MAX-phase Ti2GaN: theory against experiment

Bulk modulus. Calculations give 141 GPa with PET-OMAD, Reuss's bound at 300 K, on a structure that the potential relaxed and DFT didn't, 172 GPa with revTPSS, 179 GPa with r2SCAN+D3, 179 GPa with revPBE+D3, 179 GPa with HSE06 hybrid DFT, 182 GPa with PBE0, 155 GPa with rVV10, 141 GPa with BLYP, 164 GPa with r2SCAN, Reuss's bound at 300 K, 172 GPa with r2SCAN meta-GGA, 183 GPa with DFT-LDA, 158 GPa with DFT (PBE), 179 GPa with r2SCANh and 172 GPa with DFT (PBEsol). Measurements give 189 GPa (powder, synchrotron XRD in a diamond anvil cell to 50 GPa).

Density. Calculations give 5.82 g/cm³ with r2SCAN+rVV10, 5.78 g/cm³ with r2SCAN meta-GGA, 5.83 g/cm³ with r2SCANh, 5.68 g/cm³ with DFT (PBE) and 5.88 g/cm³ with DFT (PBEsol). In the lab it is 5.73 g/cm³ (hexagonal, from lattice parameters) and 5.75 g/cm³ (hexagonal, from lattice parameters).

Lattice constant c. Calculations give 13.18 Å with DFT (PBEsol), 13.21 Å with r2SCAN+D4, 13.26 Å with revTPSS, 13.41 Å with BLYP, 13.38 Å with rVV10, 13.04 Å with DFT-LDA, 13.22 Å with vdW-DF3-opt2, 13.34 Å with DFT (PBE), 13.42 Å with LAK, 13.27 Å with PBE0, 13.25 Å with r2SCAN meta-GGA, 13.18 Å with r2SCAN+D3, 13.2 Å with AM05 and 13.28 Å with HSE06 hybrid DFT. In the lab it is 13.3 Å and 13.33 Å (hexagonal).

Lattice constant a. Calculations give 2.99 Å with r2SCAN+rVV10, 3.012 Å with DFT (PBE), 2.979 Å with HSE06 hybrid DFT, 2.976 Å with DFT (PBEsol), 2.978 Å with PBE0, 2.997 Å with r2SCAN meta-GGA, 3.083 Å with vdW-DF2, 2.935 Å with HSE06+D3, 2.975 Å with PBE+D3, 2.957 Å with HSEsol, 2.971 Å with r2SCAN0, 2.984 Å with vdW-DF-cx, 2.996 Å with vdW-DF3-opt2 and 2.954 Å with DFT-LDA. Measurements give 3 Å and 3.004 Å (hexagonal).